Calculated properties

Within PBEsol, Fe2CuCo2NiGa2 [P-4m2] is found to have an average DOS within approximately ±0.2 eV of the Fermi level of 0.722 states/eV per atom, a spin polarization near EF of -46.22 %, an arithmetic mean of the Voigt and Reuss shear moduli of 66.07 GPa, a Hill-averaged Young's modulus of 177.5 GPa, an elastic stiffness c11 of 250.7 GPa and an elastic stiffness c12 of 125.3 GPa. Within PBEsol, tetragonal Rh5Ni2 [I4/mmm] (at a pressure of 8 GPa) is found to have a lattice parameter a of 2.636 Å, a cell length c of 24.78 Å, a density of 12.19 g cm⁻³, a mean nearest-neighbor separation of 2.533 Å, a min. Rh–1NN distance of 2.515 Å and a longest center-to-vertex distance in the Rh coordination polyhedron of 2.652 Å. XA-type Fe2CoSi (under biaxial strain of +1% in the (001) plane) was studied in LDA, where its average DOS within approximately ±0.2 eV of the Fermi level equals 0.522 states/eV per atom, its mean carrier speed at the Fermi energy equals 3.405 10⁵ m/s, its spin polarization near EF equals 11.30 %, its largest local magnetic moment (spin contribution) equals 2.487 Bohr magnetons, its MAE per atom (> 0 for easy axis) equals -0.006 meV per atom and its K_MCA (> 0 for an easy axis) equals -0.100 MJ/m³. Within HSE06+D3, monoclinic C7H8N4S [P2_1] is found to have a cell volume per atom of 10.1 A^3/atom. As measured, C7H8N4S (P21) has a volume of 10.49 Å³/atom (296 K, diffraction). Within PBEsol, tetragonal Nb5Ni2 [I4/mmm] (at a pressure of 8 GPa) is found to have an average DOS within approximately ±0.2 eV of the Fermi level of 0.976 states/eV per atom. orthorhombic HfTiAu8Zn6 [Cmmm] (uniaxial strain ε = +2.4% along [100]) was studied in MACE-MPA-0 (machine-learned potential), where its cell volume per atom equals 16.7 A^3/atom. CsCl-type MnPd (under biaxial strain of -1.2% in the (001) plane) was studied in WC (remark: not the ground state), where its net spin moment equals 2.20 μB per atom. AgSnSb [P3m1] (+1% biaxial strain in the (0001) plane, other dimensions held) was studied in r2SCAN, where its mean nearest-neighbor separation equals 2.950 Å, its min. Sn–1NN distance equals 2.981 Å and its longest center-to-vertex distance in the Sn coordination polyhedron equals 2.987 Å. orthorhombic CH4N2O [Pnma] (at a pressure of 2 GPa) was studied in M06-HF, where its calculated electronic band gap equals 12.89 eV. Within rVV10, monoclinic Ge2HCl5 [P2_1/c] is found to have an enthalpy of formation of -0.83 eV per atom. rhombohedral BaPb3 [R-3m] (under biaxial strain of +1.6% in the (0001) plane) was studied in PET-OMat-S (machine-learned potential), where its E_strain equals 2.761 meV per atom and its average in-plane stress (σxx + σyy)/2 (tensile > 0) equals 0.749 GPa. Within mBEEF, cubic SrPd5 [F-43m] (remark: doubtful: it includes the strain energy of another functional's geometry) is found to have an enthalpy of formation of -0.29 eV per atom. orthorhombic MnB [Cmcm] ((001) biaxial strain, ε∥ = +3%, ε⊥ = 0) was studied in HSE06, where its net spin moment equals 1.35 μB per atom. Experiment gives unstrained MnB (Cmcm) a saturation moment per atom of 0.77 μB (10 K, vibrating-sample magnetometry). orthorhombic HfMoO5 [Amm2] (at a pressure of 2 GPa) was studied in r2SCAN (remark: doubtful: the average over energy may be far from the value at the Fermi level itself, and can even change the other way), where its average DOS within approximately ±0.2 eV of the Fermi level equals 0.341 states/eV per atom. Within PBEsol, CaZn7O12 [Im-3] is found to have a cell volume per atom of 10.2 A^3/atom. Within PET-MAD-S 1.6 (machine-learned potential), orthorhombic HfSnS2Te2 [Imma] (under biaxial strain of -2.4% in the (001) plane) is found to have a cell volume per atom of 26.9 A^3/atom. Within HSE06, trigonal CaMn2P2 [P-3m1] is found to have a net spin moment of 1.22 μB per atom. Within LDA, tetragonal HfTiN [P4/nmm] is found to have an enthalpy of formation of -1.53 eV per atom. Within HSE06, Co4IrNiAl6 [P4mm] (remark: doubtful: it includes the strain energy of another functional's geometry) is found to have an enthalpy of formation of -0.66 eV per atom. orthorhombic Ca2LaInS4 [Imma] (ordering with Imma symmetry, 62% of pairs unlike) was studied in r2SCAN, where its cell volume per atom equals 25.5 A^3/atom. Within PBEsol, trigonal AlGaN2 [P3m1] (at a pressure of 3 GPa) is found to have an effective mass of electrons of 0.24 mₑ. Within DD-r2SCANH, monoclinic PbCoF4 [C2/m] is found to have a largest local magnetic moment (spin contribution) of 2.817 Bohr magnetons. tetragonal CaZnSb2 [I4/mmm] was studied in PBEsol, where its enthalpy of formation equals -0.52 eV per atom. orthorhombic Cd3PbS3Se [Amm2] was studied in HSE06, where its calculated smallest direct gap equals 2.455 eV, its harmonic mean of the directional hole effective masses equals 0.865 mₑ and its median energy of optical transitions equals 5.981 eV.